{"compound": "Y2RhGe2", "space_group": "P4/mbm", "method": "r2SCAN", "nearest neighbours (Ge–Ge) [Å]": 2.59, "nearest neighbours (Rh–Ge) [Å]": 2.61, "nearest neighbours (Y–Ge) [Å]": 2.85}
{"compound": "CaAgCu2F8", "space_group": "I-4", "method": "r2SCAN", "site moments (Ag) [μB]": 0.54}
{"compound": "orthorhombic SnGe5Te7", "space_group": "Cmc21", "method": "r2SCAN+rVV10", "states at Fermi level with spin-orbit coupling [per eV per atom]": 0.50}
{"compound": "bcc Fe", "method": "r2SCAN", "shear modulus [GPa]": 66.5, "Young's modulus [GPa]": 177, "Poisson ratio": 0.33, "density [g/cm³]": 7.88, "hydrostatic bulk modulus [GPa]": 177, "universal anisotropy index": 1.3, "experiment": "shear modulus = 81.6 GPa (293 K), Young's modulus = 207 GPa (annealed), Poisson's ratio = 0.291 (treated as isotropic solid), density = 7.86 g/cm³ (pure), bulk modulus = 168 GPa"}
{"compound": "YAg8", "space_group": "I4/mmm", "method": "r2SCAN", "formation energy [eV/atom]": 0.0}
{"compound": "antiperovskite Mn3InN", "space_group": "Pm-3m", "method": "r2SCAN", "field gradient Vzz (Mn) [×10²¹ V/m²]": -6.16, "field gradient's asymmetry (Mn)": 0.14, "quadrupole coupling size (Mn) [MHz]": 49.2, "highest NQR line (Mn) [MHz]": 14.7, "field gradient Vzz (In) [×10²¹ V/m²]": 2.37, "field gradient's asymmetry (In)": 0.00}
{"compound": "tetragonal SmNi2Sb2", "space_group": "P4/nmm", "method": "r2SCAN", "plasma frequency [eV]": 3.82, "rms Fermi velocity [×10⁵ m/s]": 5.36, "resistivity times mean free path [×10⁻¹⁶ Ω m²]": 19.3, "lowest plasma frequency [eV]": 3.29, "highest plasma frequency [eV]": 4.05, "resistivity times mean free path along best axis [×10⁻¹⁶ Ω m²]": 16.7}
{"compound": "orthorhombic V2O5", "space_group": "Pnma", "method": "r2SCAN+rVV10", "gap slope with pressure [meV/GPa]": -6.9, "calculated gap slope with log volume [eV]": 0.15, "calculated least direct gap slope with log volume [eV]": -0.26, "hydrostatic bulk modulus [GPa]": 21.9, "experiment": "V2O5 (Pmmn): bulk modulus = 50 GPa"}
{"compound": "orthorhombic Ag5SbSe4", "space_group": "Cmc21", "method": "r2SCAN shifted to the HSE06 gap", "calculated onset above band gap [eV]": 0.27, "onset of direct absorption at 10 per μm [eV]": 2.12, "direct absorption at 589 nm [per μm]": 9.8, "efficiency of an ideal solar cell 0.5 μm thick by direct absorption [%]": 23.0}
{"compound": "tetragonal BaPt2Ga2", "space_group": "P4/nmm", "method": "r2SCAN", "permittivity at 633 nm (ε1)": -10, "permittivity at 633 nm (ε2)": 15}
{"compound": "triclinic WSb2O6", "space_group": "P-1", "method": "r2SCAN", "electrons per atom (filled shells, O 2p)": 4.9, "band centre from the valence band top (filled shells, O 2p) [eV]": -3.30}
{"compound": "triclinic BaAg2GaF8", "space_group": "P-1", "method": "r2SCAN", "bulk modulus [GPa]": 44}